Computed values

smithsonite (ZnCO3) (No. 167), Sb atom occupying a Zn lattice site, 1 in 8 by HSE06 hybrid DFT -> calculated maximum bandgap in the neighbourhood of the Fermi energy 4.106 eV, calculated E_gap (HOMO-LUMO) 0.000 eV, total spin moment per cell 1 μB, maximum spin magnetic moment on a single atom 0.399 μB
BaPbZr2O6 (barium lead zirconium oxide) (No. 25) by revTPSS -> calculated maximum bandgap in the neighbourhood of the Fermi energy 3.462 eV, calculated E_gap (HOMO-LUMO) 3.462 eV
SbSI (No. 62), Te atom occupying an I lattice site, 12.5% Te by HSEsol -> calculated maximum bandgap in the neighbourhood of the Fermi energy 0.966 eV, calculated E_gap (HOMO-LUMO) 0.556 eV, total spin moment per cell 1 μB, maximum spin magnetic moment on a single atom 0.440 μB [observed: undoped SbSI (Pnma): band gap = 1.9 eV (powder, room-temperature diffuse reflectance)]
CdZnS2 (cadmium zinc sulfide) (No. 156) by GGA-PBE -> calculated maximum bandgap in the neighbourhood of the Fermi energy 1.266 eV, calculated E_gap (HOMO-LUMO) 1.266 eV
fergusonite NbYO4 by r2SCAN meta-GGA -> calculated maximum bandgap in the neighbourhood of the Fermi energy 4.141 eV, calculated E_gap (HOMO-LUMO) 4.141 eV [observed: band gap = 4.4 eV (transmittance)]
GaAlO3 (R3c), Si substituting for Al, 1 in 8 by GGA-PBE -> calculated maximum bandgap in the neighbourhood of the Fermi energy 3.691 eV, calculated E_gap (HOMO-LUMO) 0.000 eV [observed: GaAlO3 (alloy, R-3c): band gap = 6.45 eV (film, XPS energy-loss onset)]
GeSi4 (No. 166), neutral Si-on-Ge antisite, 30-atom cell by DFT-LDA -> calculated maximum bandgap in the neighbourhood of the Fermi energy 0.454 eV, calculated E_gap (HOMO-LUMO) 0.454 eV [observed: Si0.8Ge0.2 (alloy, amorphous): optical gap = 1.62 eV (film, hydrogenated (a-Si1-xGex:H), glow discharge)]
MoWS2Se2 (No. 187), neutral missing S atom, 24-atom cell by LAK -> calculated maximum bandgap in the neighbourhood of the Fermi energy 0.451 eV, calculated E_gap (HOMO-LUMO) 0.451 eV [observed: MoWS2Se2 (alloy, P63/mmc): optical gap = 1.74 eV (nanostructure, UV-Vis absorbance)]
InAlO3 (indium aluminum oxide) (No. 160), neutral Al self-interstitial, 35-atom cell by PBE+D3(BJ) -> calculated maximum bandgap in the neighbourhood of the Fermi energy 1.515 eV, calculated E_gap (HOMO-LUMO) 0.000 eV
MgZn2O3 (P3m1) by vdW-DF-cx -> calculated maximum bandgap in the neighbourhood of the Fermi energy 1.394 eV, calculated E_gap (HOMO-LUMO) 1.394 eV [observed: MgZn2O3 (alloy, P63mc): band gap = 3.99 eV (film, optical transmission)]
ZrHfGe2O8 (No. 82), neutral missing Ge atom (site 2 of 2), 24-atom cell by HSE06@PBE -> calculated maximum bandgap in the neighbourhood of the Fermi energy 3.408 eV, calculated E_gap (HOMO-LUMO) 1.940 eV, total spin moment per cell 4 μB, maximum spin magnetic moment on a single atom 0.427 μB
Cd2SeTe (No. 160), Sb atom occupying a Se lattice site, 1 in 7 by r2SCANh (remark: doubtful) -> calculated maximum bandgap in the neighbourhood of the Fermi energy 0.552 eV, calculated E_gap (HOMO-LUMO) 0.552 eV
LaLi3CSe (No. 8), As atom occupying a Se lattice site, 1 in 4 by GGA-PBE -> calculated maximum bandgap in the neighbourhood of the Fermi energy 1.500 eV, calculated E_gap (HOMO-LUMO) 0.000 eV
SnGeO4 (No. 65), neutral missing Sn atom, 24-atom cell by HSE06 hybrid DFT (remark: doubtful) -> calculated maximum bandgap in the neighbourhood of the Fermi energy 1.179 eV
LaAlO3 (Cmcm), neutral Al vacancy (site 2 of 2), 30-atom cell by HSE06@PBE -> calculated maximum bandgap in the neighbourhood of the Fermi energy 3.970 eV, calculated E_gap (HOMO-LUMO) 1.357 eV, total spin moment per cell 3 μB, maximum spin magnetic moment on a single atom 0.410 μB [observed: undoped LaAlO3 (perovskite, R-3c): band gap = 5.6 eV]
AlGaMgO4 (aluminum gallium magnesium oxide) (No. 160) by DFT-LDA -> calculated maximum bandgap in the neighbourhood of the Fermi energy 2.660 eV, calculated E_gap (HOMO-LUMO) 2.660 eV
wurtzstannite SnZnAg2S4 by r2SCAN meta-GGA -> calculated maximum bandgap in the neighbourhood of the Fermi energy 0.815 eV, calculated E_gap (HOMO-LUMO) 0.815 eV
Ca2Mg4AsBi3 (No. 156), neutral missing Bi atom (site 3 of 3), 30-atom cell by HSEsol (remark: doubtful) -> calculated maximum bandgap in the neighbourhood of the Fermi energy 0.996 eV, total spin moment per cell 1 μB
Zn2Cd3S3Se2 (No. 8), Sb atom occupying a S lattice site (next to 1 Cd and 3 Zn), 1 in 9 by GGA-PBEsol (remark: doubtful: the moment doesn't fit the electron count, so bands are partly filled on this k-mesh) -> calculated maximum bandgap in the neighbourhood of the Fermi energy 0.462 eV, calculated E_gap (HOMO-LUMO) 0.000 eV
wurtzite CdS (P63mc), neutral S vacancy, 36-atom cell by GGA-PBEsol -> calculated maximum bandgap in the neighbourhood of the Fermi energy 1.594 eV, calculated E_gap (HOMO-LUMO) 1.594 eV [observed: undoped CdS (P63mc): band gap = 2.42 eV]
zincblende AlP (No. 216), Si atom occupying an Al lattice site, 1 in 16 by DFT-LDA -> calculated maximum bandgap in the neighbourhood of the Fermi energy 1.461 eV, calculated E_gap (HOMO-LUMO) 0.000 eV [observed: undoped AlP (zincblende, F-43m): band gap = 2.45 eV (298 K, indirect)]
wurtzite BN, neutral missing N atom, 48-atom cell by optB86b-vdW -> calculated maximum bandgap in the neighbourhood of the Fermi energy 3.640 eV, calculated E_gap (HOMO-LUMO) 0.263 eV [observed: undoped BN (hexagonal, P63/mmc): band gap = 5.9 eV (direct)]
Ga2AlN3 (P3m1), C substituting for N (next to 4 Ga), under +4.5% of biaxial strain in the (0001) plane ({111} on the underlying cubic axes), 1 in 12 by GGA-PBEsol (remark: doubtful: the moment doesn't fit the electron count, so bands are partly filled on this k-mesh) -> calculated maximum bandgap in the neighbourhood of the Fermi energy 1.512 eV, calculated E_gap (HOMO-LUMO) 0.000 eV [observed: Ga2AlN3 (alloy, P63mc): band gap = 4.09 eV (film, photoluminescence peak)]
wurtzite AlAs (P63mc), Ge substituting for Al, 5.56% Ge by HSE06 hybrid DFT -> calculated maximum bandgap in the neighbourhood of the Fermi energy 1.002 eV, calculated E_gap (HOMO-LUMO) 0.000 eV, total spin moment per cell 1 μB, maximum spin magnetic moment on a single atom 0.140 μB [observed: undoped AlAs (F-43m): band gap = 2.16 eV (approximate)]